DFT results

Compound & Symmetry & Case & Method & Remark & Result & observed \\
\hline
monoclinic YLaRbKTe₃S & Pm & - & HISS & doubtful & electron band mass 0.56 m₀ & - \\
Hf2VS3Se3 & P3m1 & - & optB88-vdW & - & calculated E_g 0.00 eV & - \\
white tin (Sn) & - & [001] axis strained uniaxially by -1% & LDA+SOC & - & lowest ω_opt(Γ) (< 0 if imaginary) 44.88 1/cm & - \\
monoclinic Al₂B₄As₃P₃ & Cm & - & PBEsol & doubtful: it relaxed to a cell whose proportions differ from the given one's by over 8% & density of states within about 0.4 eV of the Fermi energy 0.094 states/eV per atom; mixing energy relative to AlB₂As₃ and AlB₂P₃ in the P3m1 structure 6.733 meV/atom & - \\
monoclinic AgCuGeS₂Te & Cm & - & r2SCAN & - & cell parameter a 12.99 Å; length of lattice vector b 4.015 Å; unit-cell parameter c 5.837 Å; theoretical density 5.260 g/cm3; ⟨d_NN⟩ 2.355 Å; conventional-cell β 115.4 ° & - \\
3R-AlAgO₂ & - & (0001) in-plane biaxial strain of +1%, no out-of-plane cell relaxation & DD-RSH-CAM & - & calculated E_g 3.40 eV & unstrained AlAgO2 (3-layer polytype, R-3m): band gap 3.2 eV (powder, diffuse reflectance) \\
cubic ZnRuZrSc & F-43m & - & r2SCAN & - & density of states within about 0.2 eV of the Fermi energy 0.663 states/eV per atom; unscreened plasma energy averaged over polarisation directions 4.049 eV; (ρλ)_avg over directions 12.30 10⁻¹⁶ Ω m² & - \\
tetragonal Ni₂RhTa & P4/mmm & - & SevenNet-l3i5 (machine-learned potential) & - & lowest ω_opt(Γ) (< 0 if imaginary) 97.10 1/cm & - \\
tetragonal Au₂MgCaSi & I-4m2 & - & BEEF-vdW & - & density of states within about 0.2 eV of the Fermi energy 0.542 states/eV per atom & - \\
tetragonal Pd₂Al & I4/mmm & at the lattice parameters of AlAu₂ & PET-OMAD-S (machine-learned potential) & - & lowest ω_opt(Γ) (< 0 if imaginary) 103.0 1/cm & - \\
tetragonal CdRb₂F₄ & I4/mmm & +1.6% isotropic strain within the (001) plane & r2SCAN & - & cell parameter a 4.481 Å; unit-cell parameter c 13.76 Å; theoretical density 4.321 g/cm3; ⟨d_NN⟩ 2.355 Å; shortest bond length from Cd to its first coordination sphere 2.191 Å; longest Cd–X distance (X = first-shell neighbor) 2.240 Å & unstrained CdRb2F4 (K2NiF4 type, I4/mmm): a = 4.414, c = 13.98 Å \\
rhombohedral BiLiS₂ & R-3m & -1.5% isotropic strain within the (0001) plane & LDA & - & calculated E_g 1.27 eV & - \\
tetragonal Sr₂Ge₃Al₅ & P-4m2 & - & HSE06 & doubtful: it includes the strain energy of another functional's geometry & ΔE_f -0.23 eV atom⁻¹ & - \\
AgReO4 & I41/a & - & PBEsol & - & unit-cell parameter c 11.32 Å; theoretical density 7.366 g/cm3 & c = 11.81 Å (scheelite type), density 7.05 g/cm³ (298 K) \\
tetragonal CdCs₂O₂ & I4/mmm & - & PBEsol & - & V/N 27.7 Å^3/atom & - \\
tetragonal In₂SbBi & P-4m2 & - & PET-OMAD-S (machine-learned potential) & - & B_0 36 GPa & - \\